Formula; Space group; System; experiment; Functional; Remark; Result
dolomite-type MgSn(BO3)2; -; -; volume = 9.55 Å³/atom (diffraction); r2SCAN meta-GGA; -; cell volume per atom 10 Å³ per atom
DyPSe3S; #2; Dy-site Mg; -; r2SCAN+rVV10 with HSE06 band edges; "further charges may be stable; 4f levels left out"; "E(1-/0) - E_VBM 0.85 eV; E_CBM - E(1-/0) 1.27 eV"
ordered BeSiAs0.5P1.5; #5; interstitial H, optimal growth conditions for forming the defect; -; r2SCAN with HSE06 band edges; -; ΔH_f (E_F = E_VBM + E_g/2) 1.85 eV
Ca2BiGaO6; #14; O-site N, Wyck. 4e, frac. coords [0.36, 0.21, 0.05]; -; HSE06 hybrid DFT; -; "E(2+/3+) - E_VBM 1.64 eV; E_CBM - E(2+/3+) 1.10 eV; E(1-/0) - E_VBM 2.28 eV; E_CBM - E(1-/0) 0.47 eV"
MnTiVSe2S2; #8; (010) slab, terminated by MnTiVSe2S2 over MnTiVSe2S2; -; r2SCAN meta-GGA; -; WF 5.2 eV
ilmenite MgTiO3; -; interstitial O, optimal growth conditions for forming the defect; -; r2SCAN with HSE06 band edges; further charges may be stable; defect formation energy of the -2 charge state for E_F at the valence band edge 10.05 eV
InAl2As3; #9; As vacancy, Wyckoff site 4a, x = 0.14, y = 0.09, z = 0.39; -; r2SCAN+rVV10 with HSE06 band edges; -; emission linewidth at room temperature for electron capture by the 0 charge state 0.38 eV
MgZn2O3; #44; Zn-site Li; -; r2SCAN with HSE06 band edges; further charges may be stable; "E(1-/0) - E_VBM 0.93 eV; E_CBM - E(1-/0) 2.27 eV"